Compound & Symmetry & System & Theory & Remark & Result & experimental value \\
\hline
HfZrSi$_2$O$_8$ & I$\bar{4}$, tetragonal & -1.2% (001) biaxial strain & DFT-r2SCAN & - & lowest Γ-point phonon frequency excluding acoustic modes (imaginary reported as negative) 173.7 cm-1; average lattice thermal conductivity at 300 K 15.11 W/m·K; lattice contribution to the thermal conductivity normal to the c axis at 300 K 17.55 W/m·K; c-axis lattice thermal conductivity at 300 K 10.22 W/m·K; lattice thermal conductivity (κ$_{xx}$ + κ$_{yy}$ + κ$_{zz}$)/3 at 300 K with one isotope per element 15.29 W/m·K & - \\
Ti3IrAgIn3 & P-6 & - & vdW-DF-cx & - & theoretical E$_g$ 0.0 eV & - \\
Ba2In3Sn & Cm & on the lattice of Sr2In3Sn & AM05 & - & DOS near E$_F$ (about ±0.2 eV) 0.449 states/eV per atom & - \\
CuSc2O & R3m & - & DFT-PBEsol & without LO-TO splitting & maximum zone-center phonon frequency (no LO-TO splitting) 379 cm-1 & - \\
NiPdZn10 & C2/m & - & PET-OMat-S (machine-learned potential) & - & E$_{form}$ -0.2 eV atom⁻¹ & - \\
Ni$_2$CuAl & I4/mmm, tetragonal & -1% (001) biaxial strain & DFT (LDA) & - & DOS near E$_F$ (about ±0.2 eV) 0.341 states/eV per atom; Fermi velocity averaged over the Fermi surface 6.548 10⁵ m/s; energy difference ΔE with respect to the unstrained lattice 1.195 meV/atom; half-trace of the in-plane stress tensor (compression negative) -1.508 GPa & - \\
MgSiPSb & I212121 & - & GW (G0W0@r2SCAN) & - & theoretical E$_g$ 1.5 eV & - \\
CdPbSb$_2$ & I$\bar{4}$2d, tetragonal & - & HISS+SOC & - & theoretical E$_g$ 0.0 eV & - \\
CsK$_2$Au$_3$Bi$_2$ & R$\bar{3}$m, rhombohedral & - & DFT-HSE06 & - & theoretical E$_g$ 1.3 eV & - \\
RhSn2 & Fm-3m & +1% biaxial strain in the (001) plane & DFT-r2SCAN & - & V/N 21 Å^3/atom & unstrained RhSn2 (I4/mcm): volume 19.37 Å³/atom (diffraction) \\
Ga$_5$SbAs$_4$ & I$\bar{4}$, tetragonal & - & DFT-r2SCAN & - & electron effective mass 0.04 mₑ & - \\
KAg$_3$ZrSe$_4$ & P$\bar{4}$3m, cubic & +1.6% [110] uniaxial strain & DFT-HSE06 & - & theoretical E$_g$ 2.1 eV & - \\
AgGaSTe & I212121 & - & DFT-HSE06 & - & E$_{form}$ -0.5 eV atom⁻¹ & - \\
CuAl$_3$P$_2$Se$_2$ & P$\bar{4}$m2, tetragonal & - & DFT-r2SCAN & - & hole eff. mass (directional harmonic avg.) 0.672 mₑ; G$_H$ 38.60 GPa; polycrystalline Young's modulus (Hill) 99.74 GPa; c$_{11}$ 146.1 GPa; c$_{12}$ 33.15 GPa & - \\
NaZr$_2$PTe$_2$ & R$\bar{3}$m, rhombohedral & - & DFT-HSE06 & - & lowest Γ-point phonon frequency excluding acoustic modes (imaginary reported as negative) 78.82 cm-1 & - \\
GaAl$_5$PAs$_5$ & P3m1, trigonal & -2.4% (0001) biaxial strain & GW (G0W0@r2SCAN) & - & theoretical E$_g$ 2.0 eV & - \\
In$_4$AlAsSb$_4$ & R3m, rhombohedral & - & DFT-r2SCAN & - & lowest Γ-point phonon frequency excluding acoustic modes (imaginary reported as negative) 27.98 cm-1; average lattice thermal conductivity at 300 K 11.71 W/m·K; lattice contribution to the thermal conductivity normal to the c axis at 300 K 13.15 W/m·K; lattice thermal conductivity (κ$_{xx}$ + κ$_{yy}$ + κ$_{zz}$)/3 at 300 K with one isotope per element 11.79 W/m·K & - \\
Co$_2$RuSi$_2$ & I4/mmm, tetragonal & +1% (001) biaxial strain & PET-OMat-S (machine-learned potential) & - & V/N 13 Å^3/atom & - \\
Y$_2$VAsO$_8$ & I$\bar{4}$m2, tetragonal & - & PET-OMat-S (machine-learned potential) & - & G$_H$ 50.97 GPa; polycrystalline Young's modulus (Hill) 134.4 GPa; highest Gamma-point phonon wavenumber of the calculated cell 865.5 cm-1; ΔE$_{mix}$ vs. I41/amd YVO$_4$ and I41/amd YAsO$_4$ -0.900 meV/atom; ν$_H$ 0.319; v$_L$ (polycrystal) 6.614 km s⁻¹ & - \\
KNaTeBr$_6$ & P312, trigonal & - & PET-OMat-S (machine-learned potential) & - & E$_{form}$ -1.1 eV atom⁻¹ & - \\
CsBeBr$_3$ & C2/m, monoclinic & - & DFT-PBEsol & - & E$_{form}$ -1.5 eV atom⁻¹ & - \\
YZrP2 & R-3m & - & DFT-HSE06 & - & E$_{form}$ -1.7 eV atom⁻¹ & - \\
AgYPd$_2$ & P4/mmm, tetragonal & - & DFT-PBEsol & - & V/N 18 Å^3/atom & - \\
Au$_3$Ag$_2$In & P$\bar{6}$m2, hexagonal & sheared by +2.25% between the [11$\bar{2}$0] and [0001] axes & PET-OMAD-S (machine-learned potential) & - & energy difference ΔE with respect to the unstrained lattice 0.869 meV/atom; shearing stress 0.805 GPa & - \\
MgZn$_2$CdS$_2$Se$_2$ & Pm, monoclinic & - & DFT-r2SCAN & - & V/N 23 Å^3/atom & - \\
In$_3$AsS$_3$ & Cm, monoclinic & +1.5% [001] uniaxial strain & DFT-HSE06 & - & V/N 29 Å^3/atom & - \\
Fr2CuAgS4 & Amm2 & - & HISS & - & Debye temperature (elastic) 117.7 K & - \\
BaAg$_3$Sn & Fmm2, orthorhombic & - & optB86b-vdW & - & DOS near E$_F$ (about ±0.4 eV) 0.445 states/eV per atom & - \\
ZrTe & P$\bar{6}$m2, hexagonal & - & N12-SX & - & DOS near E$_F$ (about ±0.2 eV) 0.066 states/eV per atom & - \\
HfZrNbTe6 & P3m1 & +0.8% biaxial strain in the (0001) plane & rVV10 & - & lowest Γ-point phonon frequency excluding acoustic modes (imaginary reported as negative) 20.38 cm-1 & - \\
CaSr3S4 & Cmmm & - & PET-OMat-S+D3(BJ) (machine-learned potential) & - & lowest Γ-point phonon frequency excluding acoustic modes (imaginary reported as negative) 88.69 cm-1; average lattice thermal conductivity at 300 K 8.816 W/m·K; lattice thermal conductivity (κ$_{xx}$ + κ$_{yy}$ + κ$_{zz}$)/3 at 300 K with one isotope per element 8.906 W/m·K & - \\
Hg6S2Te3Se & P1 & - & DFT-PBEsol & - & lowest Γ-point phonon frequency excluding acoustic modes (imaginary reported as negative) 21.29 cm-1 & - \\